Computed values

cubic Laves phase LaRu₂ by r2SCAN => volume 19 Å³ per atom; vs expt.: volume = 19.05 Å³/atom (diffraction)
BiIn₂ [P6₃/mmc] by r²SCAN+rVV10 => volume 28 Å³ per atom